Q: What does optB86b-vdW give for Fe3Al (Fm-3m)?
A: The average volume per atom is 11.6 Å3/atom.

Q: What does DFT-HSE06 give for FePS3 (C2/m)?
A: The a-axis length is 5.964 Å, the cell parameter along the b axis is 10.357 Å, the c is 7.539 Å and the lattice parameter β is 105.52 degrees.
Experimentally, it has a = 5.947, b = 10.3, c = 6.722 Å (monoclinic C2/m layered, diffraction, on the paper's own axes).

Q: What does DFT-r2SCAN give for orthorhombic CdEuGeS4 (Ama2, orthorhombic)?
A: The a-axis length is 10.234 Å and the cell parameter along the b axis is 10.154 Å.

Task: estimate the revTPSS result for AlTa4C3 MAX phase.
Answer: stiffness matrix element C33 393 GPa, stiffness matrix element C44 187 GPa and stiffness matrix element C66 154 GPa

Q: What does r2SCAN0 give for monoclinic Li2MoO6Te (P21/c, monoclinic) (on the r2SCAN structure)?
A: The computed E_g (direct) is 5.32 eV.

Q: What does optB86b-vdW give for gamma-InSe (R3m)?
A: The E_f is -0.48 eV per atom.
As measured, it has a formation enthalpy of -0.6114 eV/atom (powder, 298 K, standard enthalpy from Barin's thermochemical tables).

Q: What does revPBE+D3 give for tetragonal Hf3Si2 (hafnium silicide) (P4/mbm, tetragonal)?
A: The E_f is -0.92 eV per atom.

Task: estimate the revPBE+D3 result for Mo2N (I41/amd).
Answer: compression modulus 325 GPa
When Mo2N (phase not stated) is measured, the bulk modulus is 301 GPa.

Q: What does DFT-HSE06 give for chalcopyrite AlAgSe2 (I-42d, tetragonal)?
A: The computed E_g (direct) is 2.29 eV.
Measurements on it find a band gap of 2.55 eV (chalcopyrite).

Task: estimate the r2SCAN0 result for orthorhombic SrBi2Nb2O9 (strontium bismuth niobium oxide) (Cmc21, orthorhombic).
Answer: maximum Gamma-point phonon wavenumber with the LO-TO correction 930 cm-1

Q: What does DFT-r2SCAN give for hexagonal Fe2Mo3O8 (iron molybdenum oxide) (P63mc, hexagonal)?
A: The a-axis length is 5.776 Å and the c is 9.934 Å.
Experiment gives Fe2Mo3O8 (P63mc) a = 5.782, c = 10.053 Å (kamiokite).

Q: What does DFT-r2SCAN give for double perovskite TiMgLa2O6 (on the r2SCAN+rVV10 structure)?
A: The electronic contribution to the dielectric constant is 4.82.

Task: estimate the HSEsol result for modified-fluorite RuO2.
Answer: computed band gap 0.70 eV
In the lab, RuO2 (P42/mnm) shows a band gap of 0 eV (a metal, no gap).

Task: estimate the r2SCAN-L result for YbTe (Fm-3m).
Answer: a-axis length 6.284 Å
In experiments on it, a = 6.375 Å (rock salt).

Q: What does r2SCANh give for Li2EuGeS4 (I-42m)?
A: The a-axis length is 6.537 Å and the c is 7.719 Å.
When it is measured, a = 6.545, c = 7.696 Å (tetragonal, 173 K).

Task: estimate the PBE+D3 result for orthorhombic CsSnI3 (cesium tin iodide) (Pnma, orthorhombic) (remark: it relaxed far from the starting structure).
Answer: average volume per atom 45.9 Å3/atom
As measured, CsSnI3 (Pnma) has a volume of 43.59 Å³/atom (300 K, diffraction).